crystal & space group & case & theory & remark & result & measured \\
\hline
ZnRuZr2 & P4/mmm, tetragonal & - & optB86b-vdW & - & density of states within about 0.2 eV of the Fermi level 0.518 states/eV per atom & - \\
Ga3GeCN3 & Pm, monoclinic & on the lattice of Ga3SiCN3 & r2SCAN+D3(BJ)-ATM & - & lowest optical phonon at the zone centre (negative if imaginary) 140.6 cm⁻¹; mean electronic relative permittivity 5.709; long-wavelength refractive index (mean over directions) 2.389 & - \\
In2Al4P5As & P3m1 & - & mTASK & - & mean electron mass 0.33 electron masses & - \\
Al4P3As & R-3m & - & PBEsol & - & density of states within about 0.2 eV of the Fermi level 0.301 states/eV per atom & - \\
BaSi2 & P6/mmm & +1% uniaxial strain along [11-20], other dimensions held & PBEsol & - & lowest optical phonon at the zone centre (negative if imaginary) -73.07 cm⁻¹ & - \\
ordered YSe0.5S0.5 & R3m, rhombohedral & - & r2SCAN & - & energy of formation -2.18 eV per atom & - \\
chalcopyrite magnesium silicon arsenide & I-42d, tetragonal & - & MS-B86bl & - & volume 23.9 Å³ per atom & - \\
HfNi5 & Cmmm & - & SCAN & - & calculated band gap 0.00 eV & - \\
Ba3Ca3Bi2SbH3 & R32 & - & SevenNet-0 (machine-learned potential) & - & energy of formation -0.81 eV per atom & - \\
Sn2AsS & R-3m, rhombohedral & -1.2% uniaxial strain along [11-20] & HISS & - & density of states within about 0.2 eV of the Fermi level 0.392 states/eV per atom; mean Fermi velocity 7.743 10⁵ m/s; energy relative to the unstrained cell 0.313 meV/atom; uniaxial stress, positive in tension -0.493 GPa & - \\
TiGe2C3 & P6_3mc, hexagonal & on the lattice of TiSi2C3 & DD-r2SCANH & - & calculated band gap 1.64 eV & - \\
Ga6P2As3Sb & P-4m2, tetragonal & +3% biaxial strain in the (001) plane & r2SCAN & - & volume 23.6 Å³ per atom & - \\
CdAs2PbO6 & R3 & - & PBEsol & - & elastic constant C33 39.79 GPa; elastic constant C44 8.16 GPa; Poisson's ratio (Hill average) 0.315; longitudinal speed of sound in a polycrystal 2.997 km/s; transverse speed of sound in a polycrystal 1.559 km/s; elastic Debye temperature 204.4 K & - \\
Pd2Ta & Immm, orthorhombic & +2.4% biaxial strain in the (001) plane & LDA & - & volume 15.4 Å³ per atom & unstrained Pd2Ta (Immm): volume 15.36 Å³/atom (diffraction) \\
LiAgGa2Se4 & I-4 & - & SG4 & doubtful: it includes the strain energy of another functional's geometry & energy of formation -0.62 eV per atom & - \\
ordered Al0.75Ga0.25O & P1, triclinic & -2.4% uniaxial strain along [001] & evGW@r2SCAN & - & calculated smallest direct gap 5.225 eV & - \\
La2CN2O2 & P-3m1, trigonal & - & CHGNet 0.3.0 (machine-learned potential) & - & volume 16.8 Å³ per atom & - \\
AuSbTe & C2/c, monoclinic & - & PBEsol & doubtful: two programs disagree under PBEsol & volume 25.8 Å³ per atom & - \\
2H-vanadium ditelluride & P6_3/mmc, hexagonal & - & rVV10 & without LO-TO splitting & top optical phonon 272 cm⁻¹ & - \\
Sr4Ba3O7 & Immm, orthorhombic & -1.2% uniaxial strain along [001] & r2SCAN & - & volume 18.9 Å³ per atom & - \\
AlPtSi & F-43m, cubic & on the lattice of PtGaSi & r2SCAN & - & density of states within about 0.2 eV of the Fermi level 0.314 states/eV per atom; mean Fermi velocity 9.711 10⁵ m/s; Drude plasma energy (mean over directions) 7.165 eV; resistivity times mean free path, ρλ (mean over directions) 10.35 10⁻¹⁶ Ω m² & - \\
ordered PbSe0.5S0.5 & C2/m, monoclinic & - & r2SCAN & - & volume 28.0 Å³ per atom & - \\
ZnLiNaO2 & P3m1, trigonal & - & HSE06 & - & calculated band gap 3.45 eV & - \\
ordered AlSBr0.5I0.5 & Pmm2, orthorhombic & - & LDA & - & energy of formation -1.21 eV per atom & - \\
BaSrAuP & F-43m & - & LDA & - & lowest optical phonon at the zone centre (negative if imaginary) 83.85 cm⁻¹ & - \\
GaLa2Te & R-3m, rhombohedral & - & r2SCAN & - & volume 33.0 Å³ per atom & - \\
NiB (nickel monoboride) & I4_1/amd, tetragonal & - & r2SCAN+SOC & - & volume 7.9 Å³ per atom & NiB (Cmcm): volume 8.02 Å³/atom (diffraction) \\
La2Ni4AsPN2 & Amm2 & - & r2SCAN & - & volume 14.1 Å³ per atom & - \\
In2AlGaP2Sb2 & Cm & - & TPSSh & - & calculated band gap 0.93 eV & - \\
Mo3S5Te & Cm, monoclinic & - & BEEF-vdW & - & energy of formation -0.79 eV per atom & - \\
TcLiCl6 & C2/m, monoclinic & - & BEEF-vdW & - & density of states within about 0.2 eV of the Fermi level 1.462 states/eV per atom & - \\
PtSn2SSe5 & P3m1, trigonal & - & rVV10 & - & lowest optical phonon at the zone centre (negative if imaginary) 23.03 cm⁻¹ & - \\